First-principles data

Task: estimate the PBE+U result for cubic TiSrO₃ ((001) in-plane biaxial strain of +0.8%).
Answer: atomic volume 13 Å³ per atom
Measurements on unstrained TiSrO3 (Pm-3m) find a volume of 11.91 Å³/atom (diffraction).

Q: What does PET-OMAD-S (machine-learned potential) give for ZrSi₂CGe₂ in Cm, #8?
A: The atomic volume is 18 Å³ per atom.

Task: estimate the PW91 result for VZrN₂ in P3m1, #156 (lattice parameters set to NbVN₂ values).
Answer: near-Fermi-level density of states (DOS, window half-width ≈ 0.2 eV) 0.762 states/eV per atom and mean magnitude of the group velocity on the Fermi surface 2.555 10⁵ m/s

Q: What does DFT-PBEsol give for ZrLa₂CaO₆ in P2₁/c, #14?
A: The ΔHf is -3.5 eV atom⁻¹.

Q: What does GFN1-xTB (tight binding) give for ordered PbSe₀.₅Te₀.₅ in R-3m, #166 (under 0.5 GPa) (remark: without LO-TO splitting)?
A: The ω_max(Γ) is 169 cm⁻¹.

Q: What does DFT-PBE give for cubic fluorite SnO₂ (remark: without LO-TO splitting)?
A: The ω_max(Γ) is 502 cm⁻¹.
Experiment gives SnO2 (rutile, P42/mnm) a highest zone-centre phonon of 776 cm⁻¹ (B2g Raman).

Task: estimate the DFT-PBEsol result for Ba2HfTiTe6 in P-3m1 (at 3 GPa).
Answer: near-Fermi-level density of states (DOS, window half-width ≈ 0.2 eV) 0.439 states/eV per atom

Task: estimate the DFT (r2SCAN) result for PdPt₂TiSi₄ in Pm, #6 ((001) in-plane biaxial strain of -3%).
Answer: atomic volume 15 Å³ per atom

Q: What does DFT-PBE give for MgNi2O4 in Fddd (remark: not the ground state)?
A: The atomic volume is 10 Å³ per atom.

Q: What does DFT (LDA) give for Ga₂PdSi₂ in P-3m1, #164?
A: The ΔHf is 0.0 eV atom⁻¹.

Task: estimate the revPBE result for B₂NP in Cm, #8 (remark: doubtful: it includes the strain energy of another functional's geometry).
Answer: E − E(R3m ordering) -14.92 meV per atom

Task: estimate the GFN1-xTB (tight binding) result for rhombohedral WS₂ ((0001) in-plane biaxial strain of -4.5%).
Answer: calculated energy gap 1.8 eV
In experiments on unstrained WS2 (3R, R3m), the optical gap is 2.07 eV.